1. MgZnSe₂ (#166): vdW-DF-cx volume per atom 20 Å³ per atom
2. Pb₂Al (#139): LDA volume per atom 26 Å³ per atom
3. GeSi₃C₃Sn (#156), -1.2% biaxial strain in the (11-20) plane: LDA volume per atom 13 Å³ per atom
4. TiSiC₂ (#186), -1.6% uniaxial strain along [0001]: MACE-MPA-0 (machine-learned potential) volume per atom 11 Å³ per atom
5. Pb₃Ge₅ (#8): PET-OMAD-S (machine-learned potential) volume per atom 28 Å³ per atom
6. Sr₂NbTiO₆ (#123), +3% biaxial strain in the (110) plane: PBEsol volume per atom 13 Å³ per atom
7. RhCuAl₆ (#187), at 2.5 GPa: RPBE volume per atom 16 Å³ per atom
8. CuSbOS (#160), at 8 GPa: PBE volume per atom 16 Å³ per atom
9. HfTaMoC3 (C2/c), +2% uniaxial strain along [010]: PET-MAD-S 1.6 (machine-learned potential) volume per atom 11 Å³ per atom
10. NbTaTi₂Si₄ (#47): r²SCAN volume per atom 15 Å³ per atom
11. BP (#187): r²SCAN+rVV10 volume per atom 16 Å³ per atom; vs experiment: BP (F-43m): volume 11.77 Å³/atom (diffraction)
12. TiSi (#65), +1% uniaxial strain along [001]: PET-OMAD-S (machine-learned potential) volume per atom 14 Å³ per atom